SO2 (P42/mbc) / GAM / absorption edge at α = 10 μm⁻¹: 4.669 eV / reflectance (589 nm): 10.71 % / RI at 589 nm: 1.973 / k at 589 nm: 0.000 / RI at 193 nm: 2.105 / k at 193 nm: 0.965 [experimental value: SO2 (Aea2): refractive index 1.48 (film, at 670 nm, 85 K, two-angle laser interferometry)]
AgHS (Pmc21, No. 26) / DFT (PBEsol) (remark: doubtful) / static dielectric constant ε_0: 9.9